compound & space group & system & experiment & method & ionization potential [eV] \\
\hline
CdHgTe2 & R3m & (11-20) surface, 9.2 Å film & - & HSE06 & 5.52 \\
monoclinic Br2I2PbSr & C2/m & nanosheet, 2-layer-thick film & - & HSE06@PBE & 7.12 \\
trigonal C2SiTi(11-20) surface & P3m1 & 8.1-Å-thick slab & - & RPBE & 4.18 \\
orthorhombic GeO4Ti(100) surface & Cmmm & 12.8-Å-thick slab & - & LDA & 7.90 \\
rhombohedral AsSb(11-20) surface & R3m & 14.2-Å-thick slab & - & r²SCAN & 4.75 \\
orthorhombic O5Ta2(010) surface & Cmmm & 19.7-Å-thick slab & - & PBE & 5.60 \\
monoclinic ordered Sc0.75Al0.25N(010) surface & P21/m & 4.6-Å-thick slab & - & PBEsol & 3.59 \\
α-SnSe & Pnma & sheet, 3 layers & SnSe (orthorhombic (GeS-type, Pnma)): ionisation energy 4.92 eV ((100) face, XPS secondary cut-off) & HSE06@PBE & 4.64 \\
Ge4H & - & nanosheet & - & PBEsol & 4.19 \\
chalcopyrite As2BeSi(110) surface & - & 15.1-Å-thick slab & - & LAK & 5.46 \\
wurtzite AsGa(11-20) surface & P63mc & 10.2-Å-thick slab & AsGa (F-43m): ionisation energy 5.56 eV & PBE+D3(BJ) & 5.09 \\
orthorhombic Al2AsBP2(100) surface & Imm2 & 9.2-Å-thick slab & - & PBE+D3(BJ) & 5.50 \\